Formula, Space group, System, observed, Theory, Remark, Result
Y5GeTe5, "C2/m, #12", "neutral Te vacancy (V_Te), Te-rich regime", -, r2SCAN+rVV10, -, defect formation energy 4.3 eV
Y4AgSe3, "R-3m, #166", -, -, r2SCAN meta-GGA, -, ρ 5.91 g cm⁻³; E_hull (compound itself excluded from the hull) 35 meV per atom; atomization energy per atom 4.93 eV per atom; N(E_F) 0.42 per eV per atom
Sr7CoRh8Te8O48, "P1, #1", -, -, r2SCAN meta-GGA, -, elastic shear modulus 42 GPa; E-modulus 108 GPa
Gd3Ni6Ga2, "Im-3m, #229", -, -, "a learned potential, harmonic, on a structure that the potential relaxed and DFT didn't", -, "lowest zone-center optical phonon frequency (MLIP, imaginary shown as negative) 36 1/cm; highest Γ-point phonon frequency without LO-TO splitting (machine-learning potential) 257 1/cm; phonon ω_min over cell-doubling q (ML potential, < 0 if imaginary) 49 1/cm; most negative phonon frequency (MLIP, 0 if no imaginary modes) 0 1/cm; highest phonon frequency from a machine-learned interatomic potential 262 1/cm; ⟨ω_ph⟩ (ML potential) 147 1/cm"
CoIr3, I4/mmm, -, -, r2SCAN meta-GGA, -, largest atomic magnetic moment 2.08 μ_B; μ_0M_s 0.57 T; magnitude of the spin polarization at the Fermi level 22 %; energy by which FM order is favored over the best competing order 5 meV per magnetic atom
ordered Hg0.25Zn0.75Se, "Pmn21, #31", -, -, r2SCAN meta-GGA, -, formation energy -0.7 eV per atom
ordered Sc1.5Al0.5N, "P63/mmc, #194", -, -, DFT (PBEsol), -, atomic volume 14 Å^3/atom
ζ-Fe2N-type W2C, -, -, -, DFT (PBEsol), -, bulk modulus K 358 GPa
Fe3Sn7, "Im-3m, #229", -, -, r2SCAN meta-GGA, -, atomic volume 21 Å^3/atom
CsAuI2Cl, "I4/mmm, #139", -, -, r2SCAN+rVV10, -, total magnetic moment per atom 0.0 μB/atom
Pd16B3 (31-1) surface, "C2/c, #15", -, -, RPBE, -, specific surface energy 1.3 J m⁻²
AlGeTe3, "P-31m, #162", -, -, HSE06 hybrid DFT, -, calculated bandgap energy 1.7 eV
Ca4MnO5, I4/m, (001) surface, -, RPBE, -, RPBE ΔE_ads(*H) 0.56 eV
Ta5Ga2Si, "I4/mcm, #140", -, -, revTPSS, -, atomic volume 16 Å^3/atom
FeTiSbO6, "P42nm, #102", -, -, r2SCAN+U, -, atomic volume 11 Å^3/atom
cubic Zn3N2, -, B in an interstitial position (B_i), -, r2SCAN meta-GGA, -, excess volume of the cell with one added B atom over the pristine cell 19.3 Å^3; B-induced change in net cell magnetic moment (one atom added) 0.00 μ_B
La2GeS, "R-3m, #166", -, -, r2SCAN meta-GGA, -, elastic shear modulus 36 GPa; E-modulus 91 GPa
Sc2Fe2C3, "C2/m, #12", -, -, r2SCAN meta-GGA, -, formation energy -0.3 eV per atom
ZB InAs, -, -, volume = 27.79 Å³/atom (diffraction), r2SCANh, -, atomic volume 28 Å^3/atom
Pr2BiVO8, "I-4m2, #119", -, -, HSE06 hybrid DFT, 4f levels left out, calculated bandgap energy 3.3 eV
Ca3Ni4Ga4 (310) surface, "I-43m, #217", nonmagnetic calculation, -, r2SCAN meta-GGA, -, specific surface energy 1.3 J m⁻²
Gd3GaO (100) surface, "Pm-3m, #221", -, -, r2SCAN meta-GGA, "on the Gd2O side of (100), next to Gd", r2SCAN E_act for H2_ads dissociation 0.07 eV; dissociative chemisorption energy of H2 with fragments on neighbouring sites at the r²SCAN level -1.28 eV; transition-state (TS) energy for H2 splitting at the r2SCAN level -0.20 eV
Y7IrV8O32 (112) surface, "I-4, #82", -, -, r2SCAN meta-GGA, perhaps lowered by a distortion, specific surface energy 0.8 J m⁻²
SrHg7Zn24Se32, "Cm, #8", -, -, HSEsol, -, calculated bandgap energy 1.7 eV